Compound; Symmetry; System; Functional; Result; expt.
HfIr2Si4Ti; Pm; -; DFT (PBEsol); "lattice constant a 4.686 Å; lattice constant b 3.865 Å; lattice constant c 6.407 Å"; -
NbSe2; P63/mmc; -; PBE+D3(BJ); "lattice constant a 3.424 Å; lattice constant c 12.16 Å; density 6.746 g/cm³; mean distance to the nearest neighbour 2.593 Å; mean spacing of the layers 6.081 Å"; a = 3.44 Å (2H (C27)), density 6.3 g/cm³
Ge3Mo2Si5W2; Amm2; Sn atom occupying a W lattice site (SnW) (next to 3 Ge and 7 Si), 16.7% Sn doping; DFT (r2SCAN); "lattice constant a 9.285 Å; lattice constant b 4.659 Å; lattice constant c 7.999 Å; mean distance from the doped site to its 10 nearest neighbours 2.776 Å; change in volume per atom 2.770 %"; -
AlO4P; I-4; Si atom occupying an Al lattice site (SiAl), 1 of 5 replaced; DFT (PBEsol); "lattice constant a 5.026 Å; lattice constant c 7.396 Å; mean distance from the doped site to its 4 nearest neighbours 1.640 Å; change in volume per atom -1.290 %"; -
NbO4V; I41md; -; DFT (PBEsol); "lattice constant a 6.625 Å; lattice constant c 5.887 Å; density 5.343 g/cm³; mean distance to the nearest neighbour 1.948 Å; shortest distance between two atoms 1.941 Å"; -
Re; Cmcm; -; DFT (PBE); "lattice constant a 2.773 Å; lattice constant b 4.806 Å; lattice constant c 4.481 Å; density 20.71 g/cm³; mean distance to the nearest neighbour 2.754 Å; mean distance from Re to its 12 nearest neighbours 2.764 Å"; Re (hcp, P63/mmc): density 21.02 g/cm³ (293 K)
IrSb3; Im-3; Rh substituting for Ir, 1 in 8; DFT (r2SCAN); "lattice constant a 9.326 Å; mean distance from the doped site to its 6 nearest neighbours 2.627 Å; change in volume per atom -0.064 %"; -
Mg2S3Zn; Immm; Au atom occupying a Zn lattice site (AuZn), 1 of 5 replaced; DFT (PBE); "lattice constant a 3.683 Å; lattice constant b 5.267 Å; lattice constant c 11.03 Å; mean distance from the doped site to its 6 nearest neighbours 2.679 Å; change in volume per atom 2.167 %"; -
BGaNP; P-6m2; -; PBE+D3(BJ); "lattice constant a 3.199 Å; lattice constant c 6.726 Å"; -
Al3Sb3Zr10; P-62m; Zn atom occupying an Al lattice site (ZnAl), 1 of 6 replaced; DFT (PBE); "lattice constant a 8.366 Å; lattice constant c 5.729 Å; mean distance from the doped site to its 11 nearest neighbours 3.040 Å; change in volume per atom -0.225 %"; -
t-HfO2; -; with -3% equibiaxial strain applied parallel to (001); DFT (PBEsol); "lattice constant a 3.446 Å; lattice constant c 5.233 Å"; -
Al3GaO6; R3; Zn atom occupying an Al lattice site (ZnAl) (site 1 of 3), 1 of 12 replaced; DFT (PBEsol); "lattice constant a 4.853 Å; lattice constant c 13.16 Å; mean distance from the doped site to its 6 nearest neighbours 2.044 Å; change in volume per atom 1.189 %"; -
BGaSb2; P-4m2; -; DFT (PBE); "lattice constant a 4.024 Å; lattice constant c 5.871 Å; density 5.662 g/cm³; mean distance to the nearest neighbour 2.436 Å; mean distance from Sb to its 4 nearest neighbours 2.496 Å"; -
Ag2F5Na3; Immm; -; DFT (PBE); "lattice constant a 3.378 Å; lattice constant b 4.851 Å; lattice constant c 17.43 Å; density 4.414 g/cm³; mean distance to the nearest neighbour 2.375 Å; shortest distance between two atoms 2.311 Å"; -
In4S2SeTe; P3m1; As atom occupying a Se lattice site (AsSe), biaxially strained by -1.5% in the ordered crystal's own (0001) plane, 1 out of 4; PBE+D3(BJ); "lattice constant a 3.976 Å; lattice constant c 16.49 Å; mean distance from the doped site to its 3 nearest neighbours 2.586 Å; change in volume per atom -1.441 %"; -
CuGaSe4Zn2; R3m; Al atom occupying a Zn lattice site (AlZn) (site 1 of 2), (0001) biaxial strain ε_∥ = +1% (ordered-cell indexing), 25% Al; DFT (PBEsol); "lattice constant a 4.031 Å; lattice constant c 40.54 Å; mean distance from the doped site to its 4 nearest neighbours 2.475 Å; change in volume per atom 5.241 %"; -
InGaAlN3; P3m1; Ge substituting for Al, 1 in 4; DFT (PBEsol); "lattice constant a 3.275 Å; lattice constant c 8.111 Å; mean distance from the doped site to its 4 nearest neighbours 1.955 Å; change in volume per atom 1.504 %"; -
Bi2O10Se3; C2/c; -; DFT (PBE); "lattice constant a 16.17 Å; lattice constant b 7.881 Å; lattice constant c 8.114 Å"; b = 7.438 Å (single crystal, 173 K, single-crystal X-ray diffraction, on the paper's own axes)
GeSi3Ti2; C2; -; DFT (PBEsol); "lattice constant a 4.822 Å; lattice constant b 8.279 Å; lattice constant c 4.916 Å; density 4.903 g/cm³; mean distance to the nearest neighbour 2.548 Å; β of the conventional cell 119.3 °"; -
WC-type NV; P-6m2; C atom occupying a N lattice site (C_N), 25% C doping; DFT (PBE); "lattice constant a 2.764 Å; lattice constant c 2.646 Å; mean distance from the doped site to its 6 nearest neighbours 2.072 Å; change in volume per atom 1.781 %"; -
AlCu3; -; (111) film, about 8 Å thick; DFT (PBE); "lattice constant a 5.230 Å; mean distance to the nearest neighbour 2.588 Å; height between the outermost atoms 6.569 Å"; -
Co2CuNi; Pmm2; -; DFT (PBEsol); "lattice constant a 2.462 Å; lattice constant b 4.059 Å; lattice constant c 4.253 Å"; -
Ta2NbN3; P-62c; Sb substituting for Ta (6-fold site), 1 in 12; DFT (PBEsol); "lattice constant a 5.213 Å; lattice constant c 5.857 Å; mean distance from the doped site to its 6 nearest neighbours 2.316 Å; change in volume per atom 2.282 %"; -
PdPtSe2Te2; P3m1; -; DFT (PBEsol); "lattice constant a 3.909 Å; lattice constant c 19.62 Å"; -